First-principles data

| crystal | symmetry | functional | remark | calculated bandgap energy [eV] | expt. |
|---|---|---|---|---|---|
| Cd2AuGaTe4 | I-42m | HSE06 | - | 0.9 | - |
| ordered RuSe1.5S0.5 | R-3 | HSE06 | - | 1.2 | - |
| BaOs2Si2 | I4/mmm | r2SCAN | - | 0.0 | - |
| ScSbO3 | R-3 | HSE06 | - | 4.4 | - |
| NiPtS2Br2 | R-3m | r2SCAN+rVV10 | - | 1.4 | - |
| LiCaMgAsTe | P3m1 | r2SCAN | - | 2.2 | - |
| boron nitride | P63/mmc | an optimally tuned hybrid | - | 6.2 | band gap = 6.4 eV (hexagonal, approximate) |
| BeGeP2 | Pna21 | HSE06 | - | 1.5 | - |
| Ta2SiTe4 | P21/c | r2SCAN+rVV10 | - | 0.1 | - |
| Al6Si6B7N7Se6 | P3 | HSE06 | - | 2.2 | - |
| cobalt(IV) oxide | Pnnm | r2SCAN | - | 0.0 | - |
| LiBaYMg2Ag2Sb4 | P21/m | HSE06 | - | 0.4 | - |
| titanium nitride fluoride | Pmmn | HSE06 | - | 1.7 | - |
| rutile-type tellurium(IV) oxide | - | r2SCAN | - | 0.0 | TeO2 (P41212): optical gap = 3.5 eV |
| Pb4Sn2NbAsO13 | C2 | r2SCANh | - | 2.5 | - |
| V2SiO4 | Pmma | r2SCAN+U | - | 2.0 | - |
| Sr3Pb2Ti6SnO18 | Amm2 | HSEsol | - | 2.1 | - |
| Hf2GaSb | P21 | HSE06 | - | 0.0 | - |
| BaSm2PtO5 | P4/mbm | HSE06 | 4f levels left out | 3.9 | - |
| CsPrZnSeS2 | Cmcm | HSE06 | 4f levels left out | 3.3 | - |
| Cs2W6Br3Cl11 | R3 | HSE06 | - | 4.3 | - |
| Ag2CdGeO4 | Pmn21 | r2SCAN | - | 0.3 | - |
| zirconium oxide sulfide | R-3m | HSE06 | - | 3.3 | - |
| TlCuTiS3 | Cmcm | HSE06 | - | 0.6 | - |
| La2Ir3Al | R-3m | r2SCAN | - | 0.0 | - |
| Zr11N12 | P-3m1 | r2SCAN | - | 0.0 | - |
| ZnGa2SnP4 | I-42m | DD-r2SCANH with spin-orbit coupling | - | 2.0 | - |
| ordered Ge0.875Si0.125 | P63mc | r2SCANh | - | 0.7 | - |
| SrCu2O4 | Fmmm | HSE06+D3 | - | 2.4 | - |
| KSnSb | P63mc | HSE06 | - | 0.8 | band gap = 0.54 eV (powder, diffuse reflectance) |
| MgBe3NOF9 | P3c1 | HSE06 | - | 4.9 | - |
| BiVO4 | C2 | DD-r2SCANH with spin-orbit coupling | - | 4.7 | - |